Computed values

When CeNBr (space group P4/nmm) is calculated with HSE06+D3, the cell volume per atom is 19 Å³/atom.

When tetragonal Y2SiS (space group I41/amd) is calculated with r2SCAN, the cell volume per atom is 23 Å³/atom.

When orthorhombic iridium monosilicide is calculated with r2SCAN+rVV10, the cell volume per atom is 14 Å³/atom. Experimentally, it has a volume of 13.99 Å³/atom (diffraction).

When rhombohedral BaCu4Ge2 (space group R-3m) is calculated with r2SCAN, the cell volume per atom is 18 Å³/atom.